formula, space group, system, experimental value, theory, remark, calculated band gap [eV]
Ruddlesden-Popper distrontium titanate, "I4/mmm, No. 139", +3% [110]/[001] shear strain, "unstrained Sr2TiO4 (I4/mmm): band gap 3.52 eV (powder, 295 K, diffuse reflectance)", SOGGA11, -, 1.96
VAu₆Zn, "P4/mmm, No. 123", -, -, r2SCAN, -, 0.00
InGa₃Al₄N₈, "R3m, No. 160", -, -, HSE06, -, 2.43
MgHfN₂, "P3m1, No. 156", biaxially strained by -1% in the (11-20) plane, -, r2SCAN, -, 2.80
Be₂Cd₃SSe₄, "I-4m2, No. 119", biaxially strained by +3% in the (001) plane, -, GW (G0W0 from PBEsol), -, 1.91
HfGaIr₂, "Fm-3m, No. 225", in the unit cell of HfMnIr₂, -, AM05, -, 0.00
C₁₀H₁₄MgN₄O₈, "P-1, No. 2", pressure: 2 GPa, -, HSE06+D3, -, 4.71
Cu₂In₂O₂SSe, "P4mm, No. 99", -, -, HSE06+D3(BJ), -, 0.00
B₆P₅As, "Cm, No. 8", +2.25% [001]/[010] shear strain, -, M08-HX, -, 3.79
Cs₂InBiBr₆, "Fm-3m, No. 225", biaxially strained by +1% in the (001) plane, -, HSE06, -, 1.47
zinc diphosphide, "R3m, No. 160", biaxially strained by -0.5% in the (11-20) plane, "unstrained ZnP2 (β): band gap 1.6 eV (single crystal, direct, forbidden transition, E perpendicular to c, optical absorption)", HSE06, -, 0.00
C8H9FN2O3, P-1, -, -, HSE06+D3, -, 4.23
In₆GaAs₆Sb, "R3m, No. 160", biaxially strained by +1.2% in the (0001) plane, -, HSE06, -, 0.00
Ba₂LaRuO₆, "R-3, No. 148", uniaxially strained by +1.6% along [1-100], -, HSE06, "doubtful: the cells may differ in a second way, such as a distortion that only some of them made, so their differences needn't come from the stated change", 2.21
YInHf2O7, Imma, on the lattice of YInIr2O7, -, HSE06, -, 3.02
Na2SiMoN4, I-4, "+4.5% biaxial strain in the (001) plane, other dimensions held", -, mTASK, -, 3.24